{"formula": "cubic perovskite strontium ferrate(IV)", "sg": "Pm-3m", "case": "-3% (110) biaxial strain", "xc": "SevenNet-0 (machine-learned potential)", "remark": "without LO-TO splitting", "top zone-centre optical mode [cm-1]": 534, "expt.": "unstrained SrFeO3 (cubic perovskite, Pm-3m): highest zone-centre phonon = 559 cm⁻¹ (300 K, far-infrared ellipsometry)"}
{"formula": "InAl3N4", "sg": "R3m", "xc": "r2SCAN+D3(BJ)", "remark": "without LO-TO splitting", "top zone-centre optical mode [cm-1]": 854}
{"formula": "ZrPt3Si2", "sg": "P6/mmm", "xc": "DFT-r2SCAN", "remark": "without LO-TO splitting", "top zone-centre optical mode [cm-1]": 423}
{"formula": "InV2", "sg": "I4/mmm", "case": "-3% (001) biaxial strain", "xc": "N12", "remark": "without LO-TO splitting", "top zone-centre optical mode [cm-1]": 305}
{"formula": "gamma-magnesium orthogermanate", "case": "+2.4% strain applied along the [001] axis", "xc": "DFT-PBEsol", "remark": "without LO-TO splitting", "top zone-centre optical mode [cm-1]": 736, "expt.": "unstrained Mg2GeO4 (Fd-3m): highest zone-centre phonon = 777 cm⁻¹ (powder, Raman)"}
{"formula": "BiN2F5", "sg": "Immm", "case": "shear strain of +1.2% between the [010] and [100] directions", "xc": "PET-OMAD-S+D3(BJ) (machine-learned potential)", "remark": "without LO-TO splitting", "top zone-centre optical mode [cm-1]": 2378}
{"formula": "Al2ScN3", "sg": "P-6m2", "case": "-1.5% strain applied along the [1-100] axis", "xc": "DFT-r2SCAN", "remark": "without LO-TO splitting", "top zone-centre optical mode [cm-1]": 796}
{"formula": "GaCuMn", "sg": "P63/mmc", "case": "+2.4% (11-20) biaxial strain", "xc": "DFT-PBEsol", "remark": "without LO-TO splitting", "top zone-centre optical mode [cm-1]": 265}